Computed values

Compound  Symmetry  System  experimental value  Functional  Remark  Result
Ca2InNbO6  P21/c  -  -  RPBE  -  formation energy -2.44 eV/atom
hexagonal LaBr₃  P6₃/m  -  volume 30.98 Å³/atom (diffraction)  optB86b-vdW  -  volume 30.6 Å^3/atom
Ca₄GdO(BO₃)₃  Cm  -  -  rev-vdW-DF2  -  polycrystalline shear modulus G 41.8 GPa; isotropic Young's modulus 111 GPa; Poisson's ratio of a randomly oriented polycrystal 0.321; elastic modulus C11 166 GPa; elastic modulus C12 66.0 GPa; elastic modulus C13 81.8 GPa
cubic NbC  -  -  -  SCAN  the same as without the splitting, since it is a metal in SCAN  highest phonon frequency as q → 0 including the nonanalytic term 520 cm^-1
Fe3Al  Fm-3m  -  formation enthalpy -78 kJ/mol (assessed experimental data)  MS2  -  formation energy -0.14 eV/atom
cubic BN  -  -  zone-centre LO phonon 1305 cm⁻¹ (cubic, polycrystal, Raman scattering)  PBE+D3  -  highest phonon frequency as q → 0 including the nonanalytic term 1280 cm^-1; zone-centre longitudinal optic mode frequency 1280 cm^-1
MoI₂  Cmce  -  volume 34.64 Å³/atom (diffraction)  PBE+D3  -  volume 34.0 Å^3/atom
rock-salt NaCl  -  -  NaCl (Fm-3m): highest zone-centre phonon 164 cm⁻¹ (film, far-infrared transmission)  r²SCAN+D3  without LO-TO splitting  highest optical phonon frequency at Γ 185 cm^-1
YTe₃  Cmcm  -  -  DFT (PBE)  -  lattice parameter a 4.316 Å; cell parameter along the b axis 27.061 Å; c-axis length 4.378 Å
cubic perovskite SrGeO₃  -  -  -  vdW-DF-cx  -  formation energy -2.39 eV/atom
stannite Cu₂CoSnS₄  -  geometry: r2SCAN  -  G₀W₀@r²SCAN+U  -  calculated direct band gap 1.07 eV
cotunnite-type PbBr2  Pnma  on the r2SCAN+rVV10 structure  band gap 4.23 eV (from exciton spectrum)  G₀W₀@r²SCAN, plus r²SCAN's shift by spin-orbit coupling  -  calculated electronic band gap 4.01 eV
rock-salt CaO  Fm3̄m  geometry: r2SCAN  band gap 6.9 eV (rocksalt)  an optimally tuned hybrid  -  calculated electronic band gap 6.37 eV
W5Si3-type Cr₅Si₃  -  -  a = 9.17, c = 4.636 Å (diffraction)  revPBE+D3  -  lattice parameter a 8.935 Å; c-axis length 4.499 Å
RbAuCl₄  C2/c  -  optical gap 2.37 eV (layered ABX4 type, monoclinic, powder absorption spectroscopy)  HSE06+D3  -  calculated electronic band gap 3.27 eV
2-MnP₄  -  -  -  vdW-DF3-opt2  -  formation energy -0.43 eV/atom
Mg2Si  Fm-3m  -  shear modulus 47.6 GPa (single crystal, isotropic average of measured single-crystal elastic constants), Young's modulus 117 GPa, Poisson's ratio 0.18, C11 121 GPa, C12 22 GPa  optB86b-vdW  -  polycrystalline shear modulus G 46.5 GPa; isotropic Young's modulus 109 GPa; Poisson's ratio of a randomly oriented polycrystal 0.169; elastic modulus C11 117 GPa; elastic modulus C12 23.3 GPa; elastic modulus C13 23.3 GPa
empressite (AgTe)  -  -  band gap 0.73 eV (orthorhombic)  PBE0  -  calculated electronic band gap 1.41 eV
rutile MnF₂  -  -  electronic permittivity 2.25 (rutile, single crystal, along c, infrared reflectivity)  revPBE+D3  D3 may have made this false  high-frequency relative permittivity 2.79
NaAlGe  P4/nmm  -  -  r²SCAN+rVV10  -  formation energy -0.26 eV/atom
m-GaTe  -  -  a = 17.404, b = 4.077, c = 10.456 Å (on the paper's own axes)  r2SCAN meta-GGA  -  lattice parameter a 18.251 Å; cell parameter along the b axis 4.101 Å; c-axis length 10.832 Å; angle β between lattice vectors a and c 107.55 degrees
Nb₂C  Pnma  -  Nb2C (phase not stated): formation enthalpy -190 kJ/mol, or -0.65641 eV/atom (298 K)  DFT (PBE)  -  formation energy -0.52 eV/atom
CsCl-type CsBr  -  r2SCAN+rVV10 optimized structure  band gap 7.3 eV  PBE0  -  calculated electronic band gap 6.48 eV
ZnCr2O4  Fd-3m  -  -  BLYP  -  high-frequency relative permittivity 5.93
Ti₂InC MAX phase  -  -  bulk modulus 148 GPa (MAX phase)  optB86b-vdW  -  bulk modulus B 136 GPa
K₂SiO₃  P2₁/c  -  volume 16.80 Å³/atom (diffraction)  vdW-DF2  -  volume 17.4 Å^3/atom
Na₂SrGeS₄  R3c  -  band gap 3.8 eV (powder, optical absorption edge)  r²SCAN+D3  -  calculated electronic band gap 3.22 eV
Nb₂SnC MAX phase  -  -  Young's modulus 216 GPa  PBE+D3  -  polycrystalline shear modulus G 90.9 GPa; isotropic Young's modulus 233 GPa; Poisson's ratio of a randomly oriented polycrystal 0.281; elastic modulus C11 279 GPa; elastic modulus C12 106 GPa; elastic modulus C13 137 GPa
Th3P4-type La₃Se₄  -  -  -  r²SCAN0  -  magnetization M 0.00 μB per atom
BaNd₂ZnO₅  I4/mcm  -  a = 6.76, c = 11.546 Å (tetragonal, x-ray powder Rietveld refinement)  B3LYP  -  lattice parameter a 6.847 Å; c-axis length 11.690 Å
Pt2Al3  P-3m1  -  -  HSE06 hybrid DFT  -  volume 15.9 Å^3/atom
chalcopyrite-type ZnSiP₂  -  -  smallest direct gap 2.96 eV (300 K, electroreflectance)  LAK  -  calculated direct band gap 2.01 eV